crystal & symmetry & case & method & volume [Å³/atom] & measured \\
\hline
orthorhombic Sr2AgAuAsPO8 & Amm2, no. 38 & - & PBEsol+D3(BJ) & 14 & - \\
tetragonal FrRbK2OI2 & I4mm, no. 107 & - & r2SCAN+D3(BJ)-ATM & 39 & - \\
trigonal Cd3ZnSTe3 & P3m1, no. 156 & - & PET-MAD-S 1.6+D3(BJ) (machine-learned potential) & 30 & - \\
In2AlNAs2 & P3m1 & - & HSEsol & 21 & - \\
fluorite-type LaH2 & Fm-3m, no. 225 & - & BEEF-vdW & 15 & volume 15.17 Å³/atom (diffraction) \\
monoclinic SiSn & Cm, no. 8 & under 1.5 GPa pressure & HSEsol & 26 & - \\
tetragonal ZnIn2SiP4 & I-42m, no. 121 & - & DFT-PBEsol & 22 & - \\
rhombohedral RbKBaSrCl6 & R3, no. 146 & - & WC & 35 & - \\
Sn2Ge3S2Te3 & Cm & -1% uniaxial strain along [100] & DFT-PBEsol & 25 & - \\
Mg2Si3 & Pnnm & - & TPSS & 19 & - \\
Ti4AsN2S & P-6m2 & - & MACE-MPA-0 (machine-learned potential) & 13 & - \\
monoclinic GaAl3N3As & Pm, no. 6 & - & DFT-HSE06 & 13 & - \\
rhombohedral GaAlSe3 & R3c, no. 161 & - & DFT-r2SCAN & 21 & - \\
AlBNP & P3m1 & -3% uniaxial strain along [1-100] & DFT-r2SCAN & 11 & - \\
Rb2PbZnF6 & Fm-3m & - & DFT-PBEsol & 17 & - \\
tetragonal BaGaAlSe4 & P4/nbm, no. 125 & under biaxial strain of -0.75% in the (001) plane & MACE-MPA-0 (machine-learned potential) & 30 & - \\
BaSrMo2O8 & Pm & - & DFT-r2SCAN & 16 & - \\
monoclinic KNaGe2H6 & Pm, no. 6 & - & DFT-r2SCAN & 16 & - \\
triclinic BaCaSn & P-1, no. 2 & - & DFT-HSE06 & 40 & - \\
tetragonal AuHg2GaS4 & I-42m, no. 121 & - & BLYP & 26 & - \\
tetragonal BaSb2O6 & P4/mmm, no. 123 & - & DFT-r2SCAN & 14 & BaSb2O6 (P-31m): volume 15.59 Å³/atom (294 K, diffraction) \\
orthorhombic HfSnO4 & Cmmm, no. 65 & - & DFT-r2SCAN & 12 & - \\
Ti2VW & Fm-3m & - & PET-OMat-S (machine-learned potential) & 16 & - \\
monoclinic Sr2Zn2In2Al3Ga & C2, no. 5 & - & PET-OMat-S (machine-learned potential) & 23 & - \\